[revPBE] KPb2Cl5 (P21/c): isotropic shear modulus = 4.21 GPa, isotropic Young's modulus = 10.6 GPa, isotropic Poisson's ratio = 0.261, elastic constant C11 = 6.1 GPa, elastic constant C12 = 3.8 GPa, elastic constant C13 = 6.4 GPa; vs experiment: shear modulus = 11.1 GPa (monoclinic, G55 component), Young's modulus = 29.9 GPa (single crystal, E1, along axis 1, approximate)
[DFT (PBE)] Sm₂Mn₃Sb₄S₁₂ (C2/m, monoclinic) (remark: 4f levels left out): calculated band gap = 0.84 eV; vs experiment: optical gap = 1.5 eV
[vdW-DF-cx] orthorhombic CsPbBr₃: bulk modulus = 17 GPa; vs experiment: bulk modulus = 17.5 GPa (orthorhombic perovskite, 300 K, high-pressure synchrotron powder XRD)
[MS2] orthorhombic LiGaS₂: calculated band gap = 3.63 eV; vs experiment: band gap = 4.15 eV
[BEEF-vdW] Ba3Sr2Ti5O15 (C2/m): energy of formation = -3.15 eV/atom
[DFT (PBEsol)] L21 Co₂TiAl: lattice constant a = 5.762 Å; vs experiment: a = 5.847 Å
[r²SCAN0] Fe₄O₅ (Cmcm, orthorhombic): spin moment of Fe = 3.98 μB, spin moment of O = 0.19 μB
[r²SCAN+D3] CeCu₂Si₂ (I4/mmm, tetragonal): lattice constant a = 4.036 Å, lattice constant c = 9.864 Å; vs experiment: a = 4.1, c = 9.94 Å (ThCr2Si2 type)